Ra2Cu2PuSe5 (space group C2/m) / DFT-HSE06 / calculated smallest valence-to-conduction band separation at the same k-point 0.31 eV
C7H15NO4 (space group P21) / DFT-HSE06 / calculated smallest valence-to-conduction band separation at the same k-point 7.22 eV / bandgap calculated with spin–orbit coupling (SOC) 7.22 eV
CdPaCl6 (space group R-3) / DFT-HSE06 / calculated smallest valence-to-conduction band separation at the same k-point 2.99 eV
BrCl2Cu2Rb (space group P21/m, #11) / r2SCAN+rVV10 / calculated smallest valence-to-conduction band separation at the same k-point 1.99 eV
B6CdO18Pb8 (space group R-3, #148) / DFT-r2SCAN / calculated smallest valence-to-conduction band separation at the same k-point 3.41 eV / bandgap calculated with spin–orbit coupling (SOC) 3.22 eV
Ir3Si7 (space group Im-3m, #229) / DFT-HSE06 / calculated smallest valence-to-conduction band separation at the same k-point 1.00 eV / bandgap calculated with spin–orbit coupling (SOC) 0.74 eV / calculated min. direct gap (incl. SOC) 0.92 eV
C6H7BrN2O3Pb (space group P21/c, #14) / DFT-HSE06 / calculated smallest valence-to-conduction band separation at the same k-point 3.06 eV / bandgap calculated with spin–orbit coupling (SOC) 3.01 eV / calculated min. direct gap (incl. SOC) 3.01 eV
Ca2H6Ni (space group Fm-3m, #225) / DFT-HSE06 / calculated smallest valence-to-conduction band separation at the same k-point 1.56 eV
HgI4Sn2 (space group R-3m, #166) / DFT-HSE06 / calculated smallest valence-to-conduction band separation at the same k-point 2.07 eV / bandgap calculated with spin–orbit coupling (SOC) 1.89 eV / calculated min. direct gap (incl. SOC) 1.89 eV
C7H16N2O (space group P21212, #18) / DFT-HSE06 / calculated smallest valence-to-conduction band separation at the same k-point 6.33 eV / bandgap calculated with spin–orbit coupling (SOC) 6.29 eV
C16H22O2 (space group P-1) / DFT-HSE06 / calculated smallest valence-to-conduction band separation at the same k-point 5.16 eV / bandgap calculated with spin–orbit coupling (SOC) 5.16 eV
AgBr6Fr2Ho (space group Fm-3m, #225) / DFT-HSE06 (remark: 4f levels left out) / calculated smallest valence-to-conduction band separation at the same k-point 4.97 eV / bandgap calculated with spin–orbit coupling (SOC) 4.39 eV / calculated min. direct gap (incl. SOC) 4.89 eV
RbY(TeO3)2 (space group Pnma) / DFT-HSE06 / calculated smallest valence-to-conduction band separation at the same k-point 4.29 eV / bandgap calculated with spin–orbit coupling (SOC) 4.28 eV / calculated min. direct gap (incl. SOC) 4.28 eV
K2PtCl6-type Cl6Cs2Rh / DFT-HSE06 / calculated smallest valence-to-conduction band separation at the same k-point 1.59 eV
Li4N6Si2Yb3 (space group C2/m, #12) / DFT-HSE06 / calculated smallest valence-to-conduction band separation at the same k-point 1.66 eV / bandgap calculated with spin–orbit coupling (SOC) 1.09 eV / calculated min. direct gap (incl. SOC) 1.16 eV
CrNa3O8Sc3 (space group R-3m, #166) / DFT-HSE06 / calculated smallest valence-to-conduction band separation at the same k-point 2.74 eV
Ag3Cl6Sc (space group R-3, #148) / DFT-HSE06 / calculated smallest valence-to-conduction band separation at the same k-point 4.34 eV / bandgap calculated with spin–orbit coupling (SOC) 4.24 eV
BaAcAsTe (space group R3m) / DFT-HSE06 / calculated smallest valence-to-conduction band separation at the same k-point 1.61 eV / bandgap calculated with spin–orbit coupling (SOC) 1.21 eV / calculated min. direct gap (incl. SOC) 1.45 eV
CdS3Zn2 (space group Cc, #9) / DFT-HSE06 / calculated smallest valence-to-conduction band separation at the same k-point 2.82 eV / bandgap calculated with spin–orbit coupling (SOC) 2.81 eV
F6Li2Ru (space group P42/mnm, #136) / GW (G0W0 from r2SCAN) / calculated smallest valence-to-conduction band separation at the same k-point 4.00 eV / quasiparticle residue at the top of the valence band 0.78 / QP weight at the CBM 0.77
CdO2Rb2 (space group Pbcn, #60) / DFT-HSE06 / calculated smallest valence-to-conduction band separation at the same k-point 2.72 eV / bandgap calculated with spin–orbit coupling (SOC) 2.67 eV
Be2F8Na2Sr (space group R-3m, #166) / DFT-HSE06 / calculated smallest valence-to-conduction band separation at the same k-point 9.47 eV / bandgap calculated with spin–orbit coupling (SOC) 9.47 eV
HfO6PbRa2 (space group Fm-3m, #225) / DFT-HSE06 / calculated smallest valence-to-conduction band separation at the same k-point 3.51 eV / bandgap calculated with spin–orbit coupling (SOC) 3.40 eV / calculated min. direct gap (incl. SOC) 3.54 eV
Zn3Ga2Te6 (space group C2) / DFT-HSE06 / calculated smallest valence-to-conduction band separation at the same k-point 1.60 eV / bandgap calculated with spin–orbit coupling (SOC) 1.26 eV / calculated min. direct gap (incl. SOC) 1.32 eV [expt.: Zn3Ga2Te6 (alloy, F-43m): band gap = 1.53 eV (300 K, handbook value)]
K2BiF8 (space group C2/m) / DFT-HSE06 / calculated smallest valence-to-conduction band separation at the same k-point 3.84 eV / bandgap calculated with spin–orbit coupling (SOC) 3.84 eV
S8SnV4 (space group F-43m, #216) / DFT-HSE06 / calculated smallest valence-to-conduction band separation at the same k-point 1.22 eV / bandgap calculated with spin–orbit coupling (SOC) 1.19 eV
Fr2KO14Si4U2 (space group Cmmm, #65) / DFT-HSE06 / calculated smallest valence-to-conduction band separation at the same k-point 1.20 eV
LaYNpO6 (space group P-31c) / DFT-r2SCAN / calculated smallest valence-to-conduction band separation at the same k-point 2.20 eV / bandgap calculated with spin–orbit coupling (SOC) 1.85 eV
GeTe (space group Pmmn, #59) / DFT-HSE06 / calculated smallest valence-to-conduction band separation at the same k-point 0.51 eV / bandgap calculated with spin–orbit coupling (SOC) 0.46 eV / calculated min. direct gap (incl. SOC) 0.47 eV [expt.: GeTe (amorphous): optical gap = 0.5 eV (300 K, photon energy where absorption coefficient is 100 cm-1, optical absorption)]
InLi2S4Sb (space group P2/m, #10) / DFT-HSE06 / calculated smallest valence-to-conduction band separation at the same k-point 2.13 eV / bandgap calculated with spin–orbit coupling (SOC) 1.26 eV / calculated min. direct gap (incl. SOC) 2.10 eV
CuLa2O6Pt (space group C2/m, #12) / DFT-HSE06 / calculated smallest valence-to-conduction band separation at the same k-point 2.95 eV / bandgap calculated with spin–orbit coupling (SOC) 2.81 eV
ThTeO5 (space group C2/c) / DFT-HSE06 / calculated smallest valence-to-conduction band separation at the same k-point 4.11 eV / bandgap calculated with spin–orbit coupling (SOC) 3.87 eV / calculated min. direct gap (incl. SOC) 4.12 eV